titanium tantalum aluminum carbide TiTaAlC in P$\bar{3}$m1, Nb$_{Ti}$, x_Nb = 12.5% by GGA-PBEsol => a 3.059 Å, lattice constant c 13.75 Å, ⟨d⟩ from the doped site to its 3 NNs 2.138 Å, change in average atomic volume 0.100 %
titanium trisulfide (TiS$_{3}$) in P2$_{1}$/m, P$_{S}$ (site 2 of 3), substituted fraction x = 1/24 by r2SCAN+D3(BJ) => substitution energy E$_{sub}$ 2.40 eV
Hg4Cd4Se4Te3S in Imm2 by GGA-PBE => mass density 6.409 g/cc, mean nearest-neighbor separation 2.700 Å, a 8.987 Å, b 9.007 Å, lattice constant c 12.69 Å, average distance d$_{avg}$ from Te to the 4 nearest atoms 2.833 Å
L12 Ag3Mg in Pm-3m by EAM (force field) => atomic volume 18.2 A^3/atom; vs measured: volume = 17.34 Å³/atom (diffraction)
TiPtSi2 in Pmn21, (010) surface, 16.4 Å film by GGA-PBEsol => D(E) averaged from about 0.2 eV below to about 0.2 eV above E$_{F}$ 0.509 states/eV per atom
normal spinel Mg2SnO4 in Fd-3m by MACE-MPA-0 (machine-learned potential) => Hill-averaged shear modulus G$_{H}$ 67.77 GPa, E$_{Hill}$ 176.4 GPa, stiffness matrix element C11 204.3 GPa, stiffness matrix element C12 119.6 GPa, stiffness matrix element C44 92.93 GPa
ordered Ta$_{0.2}$Nb$_{0.8}$N in I4/m by PET-MAD-S 1.6 (machine-learned potential) => formation energy -1.19 eV atom⁻¹
InAlPSb in R3m, (11-20) surface, 8.5 Å film by GGA-PBEsol => ionization potential (IP) 5.08 eV
GeBi$_{2}$Te$_{4}$ in R3m by vdW-DF-C09 (remark: doubtful: it includes the strain energy of another functional's geometry) => formation energy -0.19 eV atom⁻¹; vs measured: GeBi2Te4 (alloy, R-3m): formation enthalpy = -114 kJ/mol (quantitative DTA)
W3Mo in Cmmm, (010) surface, 4.4 Å film by GGA-PBE (remark: doubtful: it includes the strain energy of another functional's geometry) => surface energy 3.09 J/m²
Nb$_{2}$CN (11$\bar{2}$0) surface in R$\bar{3}$m, 9.4-Å-thick slab by PET-OMAD-S (machine-learned potential) => surface energy 2.81 J/m²
BiSbSeTe2 in R3m by revPBE+D3(BJ) => atomic volume 30.0 A^3/atom
In$_{3}$N$_{2}$As in Imm2 by GGA-PBEsol => D(E) averaged from about 0.2 eV below to about 0.2 eV above E$_{F}$ 0.097 states/eV per atom
PbSiGe$_{2}$ in Pmm2, Sb$_{Pb}$, substituted fraction x = 1/8 by r²SCAN => D(E) averaged from about 0.4 eV below to about 0.4 eV above E$_{F}$ 0.138 states/eV per atom
vanadium niobium carbide VNbC$_{2}$ in P4/mmm, (110) slab, 4.4-Å-thick slab by SevenNet-0 (machine-learned potential) => surface energy 1.18 J/m²
α-ThSi2-type lanthanum disilicide, neutral V$_{Si}$, cell size N$_{atoms}$ = 30 by r²SCAN => D(E) averaged from about 0.4 eV below to about 0.4 eV above E$_{F}$ 0.408 states/eV per atom